Relaxed structures from a DFT study of interstitial Al in MgO (Fm-3m)

They can include metastable forms, forms that only their symmetry keeps from distorting, and reference structures, such as a clean host or a free molecule. Many lattices were held, and may come from another functional.

A supercell with the defect (1 Al, 32 Mg and 32 O atoms, charge +1), relaxed in r2SCAN:
65
Lattice="0 8.3859 0 -8.3859 0 0 0 0 8.3859" pbc="T T T"
O -0.061 6.027 0.063
O -2.356 8.325 0.063
Mg -0.774 7.609 0.773
O -2.039 6.346 2.039
Mg -6.347 0.003 2.111
O -4.27 0.004 2.125
Mg -8.383 2.038 2.112
O -6.292 2.093 2.069
Mg -4.208 2.113 2.097
O -2.095 2.08 2.095
O -8.382 4.114 2.125
Mg -6.272 4.177 2.097
O -4.182 4.204 2.094
Mg -2.093 4.161 2.093
O -6.306 6.29 2.095
Mg -4.224 6.292 2.093
Mg -2.296 0.088 2.295
Mg -8.297 6.089 2.295
O -0.06 8.326 2.353
Mg -8.382 0.003 4.243
O -6.259 0.003 4.164
Mg -4.205 0.005 4.205
O -8.382 2.126 4.164
Mg -6.27 2.115 4.166
O -4.177 2.109 4.177
Mg -2.096 2.113 4.208
Mg -8.38 4.18 4.205
O -6.277 4.208 4.177
Mg -4.183 4.202 4.183
O -2.093 4.204 4.182
Mg -6.272 6.289 4.208
O -4.181 6.292 4.182
Mg -2.093 6.293 4.224
O -2.125 0.004 4.27
O -8.382 6.26 4.27
Mg -6.136 0.01 6.136
Mg -8.375 2.248 6.136
O -8.234 0.151 6.169
O -4.164 0.003 6.259
Mg -2.111 0.002 6.348
O -6.251 2.134 6.252
Mg -4.166 2.115 6.27
O -2.069 2.093 6.292
O -8.382 4.221 6.26
Mg -6.27 4.219 6.27
O -4.177 4.208 6.277
Mg -2.097 4.177 6.272
Mg -8.383 6.273 6.348
O -6.292 6.316 6.292
Mg -4.208 6.289 6.272
O -2.095 6.29 6.306
Al -7.887 0.496 7.885
O -6.171 0.15 8.236
O -8.237 2.211 8.237
Mg -2.296 6.088 8.298
Mg -4.245 0.003 8.382
Mg -2.112 2.037 8.383
O -4.165 2.126 8.382
Mg -6.137 2.248 8.375
Mg -8.382 4.138 8.382
O -2.125 4.114 8.381
O -6.26 4.22 8.382
Mg -4.206 4.18 8.38
Mg -6.348 6.273 8.383
O -4.271 6.26 8.381

A supercell with the defect (1 Al, 108 Mg and 108 O atoms, charge +1), relaxed in r2SCAN:
217
Lattice="0 12.5789 0 -12.5789 0 0 0 0 12.5789" pbc="T T T"
O -6.31 -0.001 0
O -4.213 2.103 0.004
Mg -6.292 6.286 -0.001
O -4.206 6.266 0.002
Mg -2.117 6.254 0
O -0.001 6.268 0.001
Mg -4.252 8.326 0.002
O -2.154 8.303 0.001
Mg -0.011 8.278 0.012
O -10.476 8.365 0.004
O -6.312 8.372 0.002
O -4.276 10.425 0.001
Mg -6.324 10.461 0
Mg -4.3 12.567 0.011
O -0.071 10.204 0.07
O -2.374 12.508 0.07
Mg -0.754 11.824 0.754
Mg -10.528 0.003 2.117
O -8.414 0.004 2.085
Mg -6.324 0 2.117
Mg -12.576 2.05 2.117
O -10.488 2.09 2.075
Mg -8.373 2.102 2.107
O -6.3 2.101 2.102
Mg -4.234 2.117 2.102
O -2.095 2.081 2.095
O -12.574 4.164 2.085
Mg -10.477 4.206 2.107
O -8.383 4.196 2.096
Mg -6.291 4.2 2.101
O -4.193 4.186 2.099
Mg -2.095 4.178 2.094
O -10.478 6.279 2.102
Mg -8.379 6.288 2.101
O -6.289 6.29 2.1
Mg -4.199 6.275 2.104
O -2.101 6.264 2.101
Mg 0 6.254 2.117
Mg -10.462 8.345 2.102
Mg -2.107 8.344 2.107
O -8.393 8.385 2.099
Mg -6.304 8.38 2.104
O -4.194 8.385 2.102
O -10.497 10.484 2.095
Mg -8.401 10.484 2.094
O -6.314 10.478 2.101
Mg -4.234 10.472 2.106
O -2.051 10.528 2.051
O -0.001 8.303 2.154
O -4.276 12.577 2.154
Mg -2.306 0.079 2.306
Mg -12.5 10.272 2.306
O -0.071 12.508 2.374
Mg -8.392 0.001 4.195
Mg -10.48 2.099 4.198
O -8.387 2.1 4.187
Mg -6.295 2.104 4.198
O -4.197 2.097 4.197
Mg -2.102 2.117 4.234
O -0.004 2.103 4.213
Mg -12.578 4.186 4.195
O -10.479 4.191 4.187
Mg -8.38 4.198 4.191
O -6.288 4.196 4.191
Mg -4.197 4.194 4.197
O -2.099 4.186 4.193
Mg -10.474 6.283 4.198
O -8.383 6.291 4.191
Mg -6.289 6.29 4.195
O -4.194 6.287 4.194
Mg -2.105 6.275 4.199
O -0.002 6.266 4.207
O -10.482 8.381 4.197
Mg -8.385 8.382 4.197
O -6.292 8.385 4.194
Mg -4.2 8.379 4.2
O -2.102 8.385 4.194
Mg -10.462 10.477 4.234
O -8.393 10.48 4.193
Mg -6.304 10.474 4.199
O -4.194 10.477 4.194
Mg -2.107 10.472 4.235
O -10.476 12.574 4.213
O -6.312 12.577 4.206
Mg -0.002 8.326 4.252
O -0.001 10.425 4.276
Mg -4.252 12.577 4.252
O -2.154 12.578 4.276
Mg -0.012 12.567 4.3
Mg -10.458 0.005 6.282
O -8.371 0.001 6.277
Mg -6.292 0.001 6.292
Mg -2.117 0 6.324
O -0.001 -0.001 6.31
Mg -12.574 2.121 6.282
O -10.471 2.107 6.276
Mg -8.373 2.108 6.276
O -6.284 2.102 6.284
Mg -4.198 2.104 6.295
O -2.102 2.101 6.3
O -12.577 4.207 6.277
Mg -10.47 4.205 6.276
O -8.377 4.201 6.279
Mg -6.284 4.2 6.285
O -4.191 4.195 6.288
Mg -2.101 4.199 6.291
O -10.476 6.295 6.284
Mg -8.378 6.294 6.285
O -6.286 6.293 6.286
Mg -4.195 6.29 6.289
O -2.1 6.29 6.289
Mg 0.001 6.286 6.292
Mg -10.474 8.38 6.295
O -8.383 8.387 6.288
Mg -6.289 8.383 6.289
O -4.194 8.385 6.292
Mg -2.105 8.38 6.304
O -0.002 8.372 6.313
O -10.478 10.477 6.3
Mg -8.379 10.477 6.291
O -6.289 10.478 6.289
Mg -4.199 10.474 6.304
O -2.101 10.478 6.314
Mg 0 10.461 6.324
O -4.206 12.577 6.313
Mg -12.558 0.021 8.338
O -10.433 0.009 8.323
Mg -8.337 0.006 8.337
O -12.569 2.146 8.323
Mg -10.45 2.129 8.343
Mg -12.573 4.241 8.337
O -6.277 0.001 8.371
Mg -4.195 0.001 8.392
O -2.085 0.004 8.414
O -8.363 2.11 8.364
Mg -6.276 2.108 8.374
O -4.187 2.1 8.387
Mg -2.107 2.101 8.373
O -10.468 4.215 8.363
Mg -8.369 4.21 8.369
O -6.279 4.201 8.378
Mg -4.191 4.198 8.381
O -2.096 4.196 8.383
O -12.577 6.302 8.371
Mg -10.471 6.303 8.374
O -8.377 6.3 8.378
Mg -6.284 6.294 8.378
O -4.191 6.291 8.383
Mg -2.101 6.288 8.379
O -10.479 8.392 8.387
Mg -8.38 8.388 8.381
O -6.288 8.387 8.383
Mg -4.197 8.382 8.385
O -2.099 8.385 8.393
Mg 0.001 8.383 8.392
O -12.574 10.494 8.414
Mg -10.477 10.472 8.373
O -8.383 10.483 8.383
Mg -6.291 10.477 8.379
O -4.193 10.479 8.393
Mg -2.095 10.484 8.401
Mg -10.303 0.007 10.303
O -12.41 0.168 10.325
Mg -12.572 2.275 10.303
O -8.324 0.01 10.433
O -10.434 2.145 10.434
Mg -8.342 2.129 10.45
Mg -10.45 4.236 10.45
O -12.569 4.255 10.433
Mg -6.283 0.004 10.458
Mg -2.117 0.003 10.529
O -6.275 2.107 10.472
Mg -4.197 2.099 10.48
O -2.075 2.09 10.488
O -8.363 4.215 10.468
Mg -6.276 4.205 10.471
O -4.187 4.191 10.479
Mg -2.107 4.206 10.477
Mg -12.574 6.296 10.458
O -10.471 6.303 10.471
Mg -8.373 6.303 10.471
O -6.284 6.295 10.476
Mg -4.198 6.283 10.474
O -2.102 6.279 10.478
Mg -2.102 8.345 10.462
Mg -10.48 8.381 10.48
O -8.387 8.392 10.479
Mg -6.295 8.38 10.474
O -4.197 8.381 10.482
O -0.004 8.365 10.476
Mg -12.576 10.461 10.529
O -10.488 10.504 10.488
Mg -8.373 10.472 10.477
O -6.3 10.477 10.478
Mg -4.233 10.477 10.462
O -2.095 10.484 10.497
O -4.213 12.574 10.476
Al -12.047 0.531 12.047
O -10.325 0.168 12.41
O -12.41 2.253 12.41
Mg -2.306 10.272 12.5
Mg -8.339 0.021 12.557
Mg -2.117 2.05 12.576
O -8.324 2.146 12.569
Mg -6.282 2.121 12.574
Mg -10.303 2.275 12.572
Mg -12.558 4.24 12.558
Mg -8.337 4.241 12.572
O -6.277 4.207 12.577
Mg -4.195 4.186 12.577
O -2.085 4.164 12.574
O -10.433 4.255 12.569
Mg -10.458 6.296 12.574
O -8.371 6.302 12.577
Mg -8.392 8.383 12.577
Mg -10.529 10.462 12.576
O -8.414 10.494 12.574

A supercell with the defect (1 Al, 32 Mg and 32 O atoms, charge +1), relaxed in HSE06 with r2SCAN's correction to the forces for the k-mesh:
65
Lattice="0 8.3936 0 -8.3936 0 0 0 0 8.3936" pbc="T T T"
O -0.06 6.034 0.061
O -2.357 8.334 0.061
Mg -0.773 7.618 0.773
O -2.04 6.353 2.04
Mg -6.353 0.003 2.114
O -4.274 0.003 2.128
Mg -8.39 2.04 2.114
O -6.297 2.096 2.072
Mg -4.212 2.115 2.098
O -2.097 2.081 2.097
O -8.389 4.118 2.128
Mg -6.278 4.18 2.099
O -4.185 4.208 2.096
Mg -2.095 4.164 2.095
O -6.312 6.296 2.097
Mg -4.229 6.298 2.095
Mg -2.3 0.087 2.299
Mg -8.306 6.092 2.299
O -0.059 8.335 2.355
Mg -8.389 0.003 4.247
O -6.264 0.003 4.168
Mg -4.209 0.005 4.209
O -8.39 2.129 4.168
Mg -6.275 2.117 4.17
O -4.181 2.111 4.181
Mg -2.098 2.115 4.212
Mg -8.388 4.184 4.209
O -6.282 4.212 4.181
Mg -4.187 4.206 4.187
O -2.096 4.208 4.185
Mg -6.278 6.294 4.212
O -4.185 6.297 4.185
Mg -2.095 6.298 4.228
O -2.128 0.003 4.274
O -8.39 6.265 4.274
Mg -6.141 0.01 6.141
Mg -8.383 2.251 6.142
O -8.243 0.15 6.175
O -4.168 0.003 6.264
O -6.257 2.136 6.257
Mg -4.17 2.118 6.275
O -2.072 2.095 6.297
O -8.39 4.224 6.264
Mg -6.275 4.223 6.275
O -4.181 4.212 6.282
Mg -2.099 4.18 6.278
O -6.298 6.321 6.298
Mg -4.212 6.294 6.278
O -2.097 6.296 6.313
Mg -2.114 0.003 6.354
Mg -8.39 6.279 6.354
Al -7.893 0.498 7.892
O -6.176 0.15 8.244
O -8.245 2.214 8.245
Mg -2.3 6.092 8.306
Mg -4.248 0.003 8.39
Mg -2.115 2.04 8.39
O -4.169 2.129 8.39
Mg -6.142 2.251 8.383
Mg -8.389 4.143 8.39
O -2.128 4.118 8.39
O -6.264 4.224 8.39
Mg -4.21 4.183 8.388
Mg -6.354 6.278 8.391
O -4.274 6.265 8.39

A supercell with the defect (1 Al, 32 Mg and 32 O atoms, charge +1), relaxed in PBEsol with r2SCAN's correction to the forces for the k-mesh:
65
Lattice="0 8.4158 0 -8.4158 0 0 0 0 8.4158" pbc="T T T"
O -0.055 6.057 0.056
O -2.356 8.361 0.056
Mg -0.776 7.638 0.775
O -2.042 6.373 2.042
Mg -6.368 0.002 2.116
O -4.286 0.004 2.132
Mg -8.412 2.047 2.117
O -6.312 2.103 2.078
Mg -4.223 2.122 2.104
O -2.104 2.09 2.104
O -8.411 4.128 2.132
Mg -6.293 4.192 2.105
O -4.195 4.22 2.101
Mg -2.1 4.177 2.1
O -6.325 6.311 2.104
Mg -4.238 6.315 2.1
Mg -2.308 0.092 2.308
Mg -8.323 6.106 2.308
O -0.054 8.361 2.355
O -6.283 0.003 4.178
Mg -4.221 0.005 4.221
O -8.412 2.132 4.178
Mg -6.293 2.121 4.181
O -4.193 2.116 4.193
Mg -2.104 2.122 4.223
Mg -8.41 4.194 4.221
O -6.299 4.222 4.193
Mg -4.198 4.217 4.198
O -2.101 4.22 4.195
Mg -6.293 6.311 4.223
O -4.195 6.314 4.195
Mg -2.1 6.315 4.238
Mg -8.412 0.003 4.255
O -2.132 0.004 4.286
O -8.411 6.283 4.286
Mg -6.158 0.006 6.158
O -8.274 0.141 6.191
Mg -8.409 2.256 6.159
O -4.178 0.003 6.283
O -6.28 2.135 6.28
Mg -4.181 2.122 6.293
O -2.078 2.102 6.313
O -8.412 4.236 6.283
Mg -6.293 4.234 6.293
O -4.193 4.222 6.299
Mg -2.104 4.192 6.293
O -6.313 6.338 6.313
Mg -4.223 6.311 6.293
O -2.104 6.311 6.326
Mg -2.116 0.002 6.369
Mg -8.413 6.298 6.369
Al -7.915 0.498 7.914
O -6.193 0.141 8.275
O -8.276 2.22 8.276
Mg -2.309 6.106 8.324
Mg -4.256 0.003 8.412
Mg -2.117 2.047 8.413
O -4.178 2.132 8.412
Mg -6.159 2.256 8.409
O -2.132 4.128 8.411
Mg -8.412 4.157 8.412
O -6.283 4.236 8.412
Mg -4.221 4.194 8.41
Mg -6.369 6.298 8.413
O -4.286 6.283 8.411
